Simulation summary

When SrRuOsP2 (I-4m2, no. 119) is calculated with r2SCAN, the volume is 19 Å³/atom.

When HgInI (P3m1, no. 156) is calculated with r2SCAN+rVV10, the volume is 34 Å³/atom.

When GaPCl (R-3m, no. 166) is calculated with r2SCAN+rVV10, the volume is 24 Å³/atom.

When FrAgH2 (Fd-3m, no. 227) is calculated with r2SCAN, the volume is 20 Å³/atom.

We ran r2SCAN on K3CeF8 (Pm-3m, no. 221) and found that its volume is 18 Å³/atom.

We ran r2SCAN+rVV10 on C4H2KN3O (P21/c) and found that its volume is 13 Å³/atom. Measurements on it find a volume of 13.88 Å³/atom (298 K, diffraction).

We ran r2SCAN on LaNiPuS4 (P2_1/m, no. 11) and found that its volume is 21 Å³/atom.

We ran r2SCAN+U on Rb3Mn4F12 (Im-3m, no. 229) and found that its volume is 15 Å³/atom.

When CrNi12Al3 (P4/mmm, no. 123) is calculated with r2SCAN, the volume is 11 Å³/atom.

When MgCuGe (I4/mmm, no. 139) is calculated with r2SCAN, the volume is 16 Å³/atom.

We ran r2SCAN+U on Li4BaCu3F12 (Im-3) and found that its volume is 11 Å³/atom.

When Pd6InSb (P-6m2) is calculated with r2SCAN, the volume is 16 Å³/atom.